HSE06 predicts that CsYCdSe3 (Cmcm, orthorhombic) has a calculated band gap of 3.10 eV. As measured, it has an optical gap of 2.54 eV (for light along the 11.1 Å axis, at an unstated temperature, by optical absorption, on a single crystal). r2SCAN gives Gd2S3-type scandium(III) oxide a calculated band gap of 2.89 eV. In experiments on Sc2O3 (Ia-3), the optical gap is 5.65 eV (polycrystal, Tauc analysis of the UV absorption edge). r²SCAN+rVV10 gives Ta3WBC3 (Cmcm, orthorhombic) a calculated band gap of 0.00 eV. DD-RSH-CAM with spin-orbit coupling predicts that rubidium germyl (P21/m, monoclinic) has a calculated band gap of 4.28 eV. HSE06 gives Tl2Cu2HfTe4 (C2/m, monoclinic) a calculated band gap of 0.38 eV. DD-r²SCANH with spin-orbit coupling predicts that scheelite-type lead(II) tungstate has a calculated band gap of 4.92 eV. When it is measured, the band gap is 3.9 eV (scheelite). r2SCAN gives RaCeN2 (P63/mmc, hexagonal) a calculated band gap of 0.99 eV. HSE06 gives lead fluoride iodide (P4/nmm, tetragonal) a calculated band gap of 3.14 eV. r2SCAN predicts that NaBaSi2O6 (Fm-3m) has a calculated band gap of 0.00 eV. HSE06 gives LiAgCl2 (Pmn21, orthorhombic) a calculated band gap of 3.90 eV. r2SCAN gives KNa2Al3F12 (C2/m, monoclinic) a calculated band gap of 7.35 eV. HSE06 gives BeAl2S4 (I-4) a calculated band gap of 3.90 eV.